Within DFT-r2SCAN, GaVO4 (gallium vanadate) (P2/c) is found to have a mean electron effective mass of 1.72 electron masses. TiSeHBr (R3m) was studied in rev-vdW-DF2, where its mean electron effective mass equals 1.13 electron masses. Within DFT (LDA), H2In2SSe (P1) (superlattice period 1 + 1) (remark: doubtful: it relaxed to a cell whose proportions differ from the given one's by over 8%) is found to have a mean electron effective mass of 0.24 electron masses. GaInP2 (Cmmm) (superlattice period 3 + 3) was studied in DFT-PBEsol (remark: doubtful), where its mean electron effective mass equals 0.11 electron masses. Measurements on GaInP2 (alloy, F-43m) find an electron mass of 0.092 m_e (film, optically detected cyclotron resonance). Within mBJ, BaCs2Sb2Sr (Pccm) (superlattice period 1 + 1) is found to have a mean electron effective mass of 1.97 electron masses. HfO6Pb2Zr (Amm2) (superlattice period 2 + 2) was studied in DFT-r2SCAN, where its mean electron effective mass equals 0.35 electron masses. Within DFT-HSE06, HfO2 (hafnium oxide) (Pmn21) is found to have a mean electron effective mass of 1.05 electron masses. AgAuC4Rb2 (Pmmm) (superlattice period 1 + 1) was studied in DFT-r2SCAN, where its mean electron effective mass equals 0.36 electron masses. Within PBEsol+D3(BJ), InS (indium monosulfide) (Pnnm) is found to have a mean electron effective mass of 0.33 electron masses. In experiments on it, the electron mass is 0.4 m_e (orthorhombic). BrIO4Sr2Y2 (P4mm) (superlattice period 1 + 1) was studied in vdW-DF2, where its mean electron effective mass equals 0.50 electron masses. delafossite AgAlO2 (R-3m) was studied in DFT (LDA), where its mean electron effective mass equals 0.49 electron masses. hexagonal La2O3 (P-3m1) was studied in DFT-r2SCAN, where its mean electron effective mass equals 1.34 electron masses. YLuNb2O8 (C2) (1 + 1 superlattice) was studied in DFT-PBEsol (remark: doubtful), where its mean electron effective mass equals 1.46 electron masses. Bi2OYb4 (I4/mmm) was studied in DFT-r2SCAN, where its mean electron effective mass equals 0.16 electron masses. AsGa2P (Pmc21) (superlattice period 1 + 1) was studied in DFT-PBEsol, where its mean electron effective mass equals 0.15 electron masses. AgCdRbSe2 (I-4m2) was studied in MS-PBEl, where its mean electron effective mass equals 0.19 electron masses. KNaTe (P4/nmm) was studied in DFT-r2SCAN, where its mean electron effective mass equals 0.25 electron masses. LiCuSiS3 (P1) (1 + 1 superlattice) was studied in DFT-PBEsol, where its mean electron effective mass equals 0.26 electron masses. Within DFT-HSE06, GeS4Si (Pc) (superlattice period 2 + 2) is found to have a mean electron effective mass of 1.02 electron masses. 2H delafossite copper aluminum oxide was studied in DFT-PBEsol, where its mean electron effective mass equals 0.69 electron masses. Within DFT-HSE06, low cristobalite (silica) is found to have a mean electron effective mass of 0.55 electron masses. Experiment gives SiO2 (amorphous) an electron mass of 0.5 m_e (film, tunnelling effective mass, thermally grown thin oxide, Fowler-Nordheim tunnelling). AlGaSSeTe (Pc) (superlattice period 2 + 2) was studied in DFT-r2SCAN, where its mean electron effective mass equals 0.64 electron masses. Mg2SeS (Pmc21) (1 + 1 superlattice) was studied in TASK, where its mean electron effective mass equals 0.30 electron masses. Within DFT-PBEsol, BiKSTe (P21/m) is found to have a mean electron effective mass of 0.18 electron masses. Within DFT-HSE06, Al2CuLiSe4 (I-4) is found to have a mean electron effective mass of 0.20 electron masses. Within DFT-PBEsol, AsB2P (P-4m2) (superlattice period 4 + 4) is found to have a mean electron effective mass of 0.35 electron masses. BaGaNbO6Sr (R-3m) (superlattice period 2 + 2) was studied in DFT-HSE06 (remark: doubtful), where its mean electron effective mass equals 1.30 electron masses. Within DFT-PBEsol, AlAsRb (C2/m) is found to have a mean electron effective mass of 0.35 electron masses. S2Se2SrY2 (P2) (superlattice period 2 + 2) was studied in WC, where its mean electron effective mass equals 0.43 electron masses. BiSeI (bismuth selenoiodide) (P63mc) was studied in r²SCAN+D3(BJ), where its mean electron effective mass equals 0.79 electron masses. Al2Ga2Se3STe2 (Pm) (2 + 2 superlattice) was studied in DFT-PBEsol, where its mean electron effective mass equals 0.38 electron masses. Cs3Rb3Se5Te (P31m) (superlattice period 1 + 1) was studied in WC, where its mean electron effective mass equals 0.39 electron masses.